DFT results

crystal; symmetry; system; theory; remark; result; measured
Cu3Au7; C2, #5; (100)-plane biaxial strain: -3%; DFT (PBE); doubtful: the k-mesh, or the interpolation on it, may be too coarse; density of states within about 0.2 eV of the Fermi level 0.287 states/eV per atom; -
AgCrSe2 (silver chromium diselenide); R-3m, #166; -; DFT (LDA); doubtful; "density of states within about 0.2 eV of the Fermi level 0.167 states/eV per atom; spin polarisation near the Fermi level 90.69 %"; -
Co6WTa; P-6m2, #187; under uniaxial strain of -3% in the [0001] direction; DFT (PBEsol); -; "density of states within about 0.2 eV of the Fermi level 0.925 states/eV per atom; uniaxial stress, positive in tension -14.85 GPa"; -
GaInAsSb; R3m, #160; lattice parameters set to InGaPSb values; PBE+D3(BJ); -; density of states within about 0.2 eV of the Fermi level 0.118 states/eV per atom; -
Zn3Mn2VTi2; Amm2, #38; (001)-plane biaxial strain: +2%; revPBE; doubtful; "density of states within about 0.2 eV of the Fermi level 0.716 states/eV per atom; spin polarisation near the Fermi level 17.88 %; largest spin moment on one atom 2.476 μB"; -
Si5C4Ge; Cm; +2.4% biaxial strain in the (001) plane; DFT (PBEsol); -; "density of states within about 0.2 eV of the Fermi level 0.092 states/eV per atom; mean in-plane stress, positive in tension 7.670 GPa"; -
WSiC2; P3m1; -; DFT (PBEsol); -; density of states within about 0.2 eV of the Fermi level 0.406 states/eV per atom; -
Pb2CGe; Cm, #8; -; revPBE+D3(BJ); -; density of states within about 0.2 eV of the Fermi level 0.164 states/eV per atom; -
CoRu; R-3m; -; DFT (PBEsol); "not the ground state; doubtful"; "density of states within about 0.2 eV of the Fermi level 1.380 states/eV per atom; spin polarisation near the Fermi level -8.43 %"; -
In2Mn6CN; P4/mmm, #123; (001)-plane biaxial strain: -1%; DFT (PBEsol); -; "density of states within about 0.2 eV of the Fermi level 0.789 states/eV per atom; spin polarisation near the Fermi level -29.73 %; largest spin moment on one atom 1.215 μB; mean in-plane stress, positive in tension -5.186 GPa"; -
Sn3SiC2; P3m1, #156; lattice parameters set to Ge3SiC2 values; DFT (PBEsol); -; density of states within about 0.2 eV of the Fermi level 0.327 states/eV per atom; -
Al2YBN4; P3m1, #156; -; DFT (LDA); -; density of states within about 0.2 eV of the Fermi level 0.159 states/eV per atom; -
cubic Laves phase Al2Lu; -; -; rev-vdW-DF2; -; "density of states within about 0.2 eV of the Fermi level 0.612 states/eV per atom; shear modulus (Hill average) 63.48 GPa; Young's modulus (Hill average) 152.7 GPa; elastic constant C11 185.0 GPa; elastic constant C12 36.05 GPa; elastic constant C44 57.07 GPa"; -
TiCl2 (titanium dichloride); -; isolated sheet; DFT (r2SCAN); -; "density of states within about 0.2 eV of the Fermi level 0.739 states/eV per atom; mean in-plane Young's modulus of the sheet 45.12 N/m"; -
Ag3Cu2NiSn2; Amm2; -2.25% biaxial strain in the (010) plane; optB88-vdW; -; "density of states within about 0.2 eV of the Fermi level 0.418 states/eV per atom; energy relative to the unstrained cell 5.660 meV/atom; mean in-plane stress, positive in tension -2.273 GPa"; -
Hf2AlC MAX phase; P63/mmc; -; r2SCAN+rVV10; -; density of states within about 0.2 eV of the Fermi level 0.281 states/eV per atom; -
SiSI2; C2/m, #12; -; DFT (PBE); -; density of states within about 0.2 eV of the Fermi level 0.442 states/eV per atom; -
TiN (titanium nitride); -; -; DFT (PBE); -; "density of states within about 0.2 eV of the Fermi level 0.424 states/eV per atom; mean Fermi velocity 7.050 10⁵ m/s; shear modulus (Hill average) 183.2 GPa; Young's modulus (Hill average) 450.5 GPa; elastic constant C11 576.8 GPa; elastic constant C12 128.0 GPa"; shear modulus 192 GPa (cubic), Young's modulus 440 GPa, C11 625 GPa (cubic), C12 165 GPa (cubic)
NbTaP2; C2/m, #12; -; DFT (PBE); -; density of states within about 0.2 eV of the Fermi level 0.625 states/eV per atom; -
Cu2Sc; I4/mmm, #139; -; r2SCAN+rVV10; -; "density of states within about 0.2 eV of the Fermi level 0.352 states/eV per atom; mean Fermi velocity 5.363 10⁵ m/s"; -
B31 nickel monosilicide; -; (100)-plane biaxial strain: -0.5%; DFT (PBE); -; "density of states within about 0.2 eV of the Fermi level 0.287 states/eV per atom; energy relative to the unstrained cell 0.556 meV/atom; mean in-plane stress, positive in tension -1.440 GPa"; -
TlZn3PAs2; P-6m2, #187; (0001)-plane biaxial strain: -0.5%; WC; -; density of states within about 0.2 eV of the Fermi level 0.427 states/eV per atom; -
L10 FePd; -; -; revPBE; -; "density of states within about 0.2 eV of the Fermi level 0.617 states/eV per atom; mean Fermi velocity 4.838 10⁵ m/s; spin polarisation near the Fermi level -57.25 %; largest spin moment on one atom 2.888 μB"; ordered moment 3.01 μB (for Fe, extrapolated from room temperature to 0 K, by neutron diffraction)
B2 TiPt; -; -; DFT (r2SCAN); -; "density of states within about 0.2 eV of the Fermi level 1.326 states/eV per atom; mean Fermi velocity 4.051 10⁵ m/s"; -
CuPt-ordered In2AsSb; R3m; -; DFT (r2SCAN); doubtful; density of states within about 0.2 eV of the Fermi level 0.015 states/eV per atom; -
Au (gold); -; -; DFT (PBEsol); -; "density of states within about 0.2 eV of the Fermi level 0.283 states/eV per atom; mean Fermi velocity 13.39 10⁵ m/s; shear modulus (Hill average) 24.20 GPa; Young's modulus (Hill average) 69.41 GPa; elastic constant C11 194.0 GPa; elastic constant C12 166.9 GPa"; shear modulus 27 GPa (approximate value), Young's modulus 78 GPa (293 K), C11 190 GPa, C12 161 GPa (single crystal, 298 K)
Ni3PtSiGe3; Pm, #6; (001)-plane biaxial strain: +1.6%; DFT (PBE); -; "density of states within about 0.2 eV of the Fermi level 0.294 states/eV per atom; energy relative to the unstrained cell 4.893 meV/atom; mean in-plane stress, positive in tension 3.278 GPa"; -
Ti4CdSnC2; P-6m2; +2.4% biaxial strain in the (0001) plane; DFT (LDA); -; "density of states within about 0.2 eV of the Fermi level 0.442 states/eV per atom; energy relative to the unstrained cell 15.51 meV/atom; mean in-plane stress, positive in tension 7.753 GPa"; -
CuRuWTi; P4mm, #99; lattice parameters set to TiWAgCu values; LDA (VWN); -; "density of states within about 0.2 eV of the Fermi level 0.735 states/eV per atom; mean Fermi velocity 3.166 10⁵ m/s"; -
VCrB7C; Pm; +2.25% biaxial strain in the (001) plane, other dimensions held; WC; -; "density of states within about 0.2 eV of the Fermi level 0.152 states/eV per atom; energy relative to the unstrained cell 14.96 meV/atom; mean in-plane stress, positive in tension 13.33 GPa"; -
PtCo; Pmma, #51; -; rSCAN; -; "density of states within about 0.2 eV of the Fermi level 0.791 states/eV per atom; mean Fermi velocity 3.580 10⁵ m/s; spin polarisation near the Fermi level -65.06 %; largest spin moment on one atom 2.140 μB"; PtCo (CuAuI type, P4/mmm): ordered moment 1.6 μB (for Co, ordered)
TiYO3; Pm-3m, #221; -; LDA (VWN); -; density of states within about 0.2 eV of the Fermi level 0.364 states/eV per atom; -